{"compound": "triclinic SrHgAs2O7", "space_group": "#2", "experimental value": "a = 5.805, b = 7.248, c = 7.524 Å (single crystal, single-crystal X-ray diffraction, on the paper's own axes)", "method": "HSE06", "cell length a [Å]": 5.845, "lattice parameter b [Å]": 7.339, "c lattice constant [Å]": 7.557}
{"compound": "tetragonal MgRhZn", "space_group": "#107", "system": "Al dopant on a Zn site, substitution level 1/9", "method": "r²SCAN", "cell length a [Å]": 3.116, "c lattice constant [Å]": 9.244, "mean dopant–neighbour distance over the 14 closest atoms [Å]": 2.853, "volume change per atom [%]": 0.405}
{"compound": "rhombohedral Y7FeI12", "space_group": "#148", "system": "Sc dopant on an Y site (6-fold site), substitution level 1/14", "method": "r²SCAN", "cell length a [Å]": 15.58, "c lattice constant [Å]": 10.69, "mean dopant–neighbour distance over the 6 closest atoms [Å]": 2.975, "volume change per atom [%]": -1.085}
{"compound": "titanite-type CaGe2O5", "space_group": "#15", "system": "C dopant on a Ge site (6-fold site), substitution level 1/8", "method": "r²SCAN", "cell length a [Å]": 6.629, "lattice parameter b [Å]": 8.933, "c lattice constant [Å]": 7.280, "mean dopant–neighbour distance over the 6 closest atoms [Å]": 1.970, "volume change per atom [%]": 6.040}